We ran rev-vdW-DF2 on MgV2S4 (C2/m) (on the lattice of MgV2Se4) and found that its theoretical energy gap is 0.00 eV.

We ran r²SCAN on cubic Ti-Pt compound Ti$_5$Pt$_3$ (Im$\bar{3}$m) (keeping the Ti$_5$Rh$_3$ lattice) and found that its theoretical energy gap is 0.00 eV.

When monoclinic AlGa$_3$P$_2$Sb$_2$ (C2) (-1% equibiaxial strain in (100)) is calculated with GLLB-SC, the theoretical energy gap is 1.65 eV.

When monoclinic Sr$_6$Te$_3$S$_2$Se (C2) is calculated with RS-DDH, the theoretical energy gap is 3.04 eV.

When Ti4Al3 (P6/mmm) is calculated with HSEsol, the theoretical energy gap is 0.00 eV.

We ran rMS-RPBEl on tetragonal Ta-Ag-Al compound TaAgAl (P4/nmm) and found that its theoretical energy gap is 0.00 eV.

When Mg2Cd3S5 (R-3m) (+2% biaxial strain in the (10-10) plane, other dimensions held) is calculated with r2SCAN+rVV10, the theoretical energy gap is 1.41 eV.

We ran GGA-PBEsol on wurtzite GaP (P6$_3$mc) (+1.5% biaxial (11$\bar{2}$0) strain at constant perpendicular cell length) and found that its theoretical energy gap is 1.23 eV. Experimentally, GaP (P63mc) has a band gap of 2.19 eV (nanostructure, film, 10 K, photoluminescence excitation).

We ran HSE on trigonal Cs$_2$PuCl$_6$ (cesium plutonium chloride) (P$\bar{3}$m1) (+2.4% biaxial (11$\bar{2}$0) strain at constant perpendicular cell length) and found that its theoretical energy gap is 3.07 eV.

We ran LDA on trigonal WZrS$_2$Se$_2$ (P3m1) (-0.8% equibiaxial strain in (0001)) and found that its theoretical energy gap is 0.00 eV.

When orthorhombic GaAl$_2$P$_3$ (gallium aluminum phosphide) (Imm2) (at 4 GPa) is calculated with vdW-DF3-opt2, the theoretical energy gap is 1.49 eV.

We ran HSE on monoclinic HgBiOSe (C2) and found that its theoretical energy gap is 1.75 eV.

When MgCdSe2 (P-4m2) is calculated with HSE, the theoretical energy gap is 2.49 eV.

We ran HSE on rhombohedral Y$_2$Ga$_2$AlN$_5$ (yttrium gallium aluminum nitride) (R$\bar{3}$m) (keeping the Y$_2$Sc$_2$AlN$_5$ lattice) and found that its theoretical energy gap is 2.06 eV.

We ran HSE on monoclinic Fe-Ga compound Fe$_5$Ga (C2/m) and found that its theoretical energy gap is 0.00 eV.

When rhombohedral SrLa$_2$TiO$_6$ (strontium lanthanum titanium oxide) (R$\bar{3}$) is calculated with WC, the theoretical energy gap is 3.13 eV.

When rhombohedral SrNbO$_3$ (strontium niobium oxide) (R$\bar{3}$c) is calculated with mBEEF, the theoretical energy gap is 0.00 eV.

When rhombohedral MgCd$_4$Se$_5$ (magnesium cadmium selenide) (R3m) (-1.2% equibiaxial strain in (0001)) is calculated with HSE, the theoretical energy gap is 1.72 eV.

When CsLi2AsBr6 (R-3) is calculated with AM05, the theoretical energy gap is 3.11 eV.

We ran HSE on hexagonal NaBeP (sodium beryllium phosphide) (P$\bar{6}$m2) and found that its theoretical energy gap is 1.31 eV.

We ran HSE on rhombohedral Mg$_2$Cu$_3$Sb (magnesium copper antimonide) (R$\bar{3}$m) and found that its theoretical energy gap is 0.00 eV.

We ran HSE on tetragonal Mg-La compound Mg$_3$La (I4/mmm) and found that its theoretical energy gap is 0.00 eV. As measured, Mg3La (Fm-3m) has a band gap of 0 eV (a metal, no gap).

When tetragonal LaIrSb (lanthanum iridium antimonide) (I4$_1$md) is calculated with HSE, the theoretical energy gap is 0.00 eV.

When rhombohedral AgGeP (R3m) is calculated with r2SCANh, the theoretical energy gap is 1.45 eV.